Compound	Symmetry	System	Theory	Remark	Result	experiment
PdS	P63/mmc	-	DFT (PBEsol)	-	mean atomic volume 15.7 Å3/atom	PdS (P42/m): volume 17.07 Å³/atom (diffraction)
Cs2NaCrI6	P-3m1	-	DFT-LDA	doubtful	conduction-band effective mass 1.09 m_0	-
Fr4AuBr3	Cmmm, no. 65	-	HSE06 hybrid DFT	-	calculated Eg (direct) 3.849 eV; median optical transition energy E_med 9.162 eV	-
CdTe	P4_2/mnm, no. 136	[001]–[110] shear strain: +2.25%	HSE06 hybrid DFT	-	calculated energy gap 1.61 eV	unstrained CdTe (zincblende, F-43m): band gap 1.56 eV (300 K)